Simulation summary

formula; symmetry; case; method; remark; result; measured
HfSn2Te6; No. 148; at 2 GPa; r²SCAN+D3(BJ); -; V/N 30.3 Å3/atom; -
Ga3NAs2; No. 44; -; DFT-HSE06; -; computed E_gap 0.00 eV; -
ZnSc2ZrN4; No. 82; -; r²SCAN0+SOC; -; computed minimum vertical band gap 4.925 eV; -
YSi2Ge2; No. 164; -; vdW-DF2; -; V/N 22.8 Å3/atom; -
MnGa2Al6; No. 189; -; DFT-HSE06; without LO-TO splitting; maximum zone-center phonon frequency (no LO-TO splitting) 339 cm⁻¹; -
Hf2Ti3Ir; No. 166; -; DFT-PBEsol; without LO-TO splitting; maximum zone-center phonon frequency (no LO-TO splitting) 359 cm⁻¹; -
LuAlNb2O8; Cm; -; SevenNet-l3i5 (machine-learned potential); -; "G_Hill 45.47 GPa; isotropic Young's modulus in the Voigt–Reuss–Hill (VRH) scheme 123.9 GPa; VRH Poisson's ratio 0.362; aggregate compressional wave velocity V_P 6.374 km/s; polycrystalline shear wave velocity 2.960 km/s; Debye temperature derived from elastic moduli 414.2 K"; -
Ca3MgCdAl; I4/mmm; -; r²SCAN+SOC; -; V/N 28.0 Å3/atom; -
Pd4InGaAl4; C2/m; -3% uniaxial strain along [001]; DFT-PBEsol; -; V/N 16.4 Å3/atom; -
Sc2ZnGeN4; No. 82; -; DFT-PBEsol; -; average electron effective mass 1.23 m₀; -
Cu3SbSe4; P-43m; -; DFT-HSE06; doubtful: it includes the strain energy of another functional's geometry; formation energy -0.26 eV atom⁻¹; Cu3SbSe4 (I-42m): formation enthalpy = -178.6 kJ/mol (powder, 298 K, EMF)
Ba6HfO8; No. 225; at 1 GPa; HSEsol; -; computed minimum vertical band gap 3.786 eV; -
NiPd5; No. 65; -; DFT-PBEsol; without LO-TO splitting; maximum zone-center phonon frequency (no LO-TO splitting) 234 cm⁻¹; -
antiperovskite Cr3GaN; -; -; DFT-PBEsol; -; compression modulus 262 GPa; -
Ag3SnF7; Cm; -; DFT-r2SCAN; -; V/N 14.2 Å3/atom; -
AgCuSi; No. 216; -; HISS+SOC; -; computed E_gap 0.00 eV; -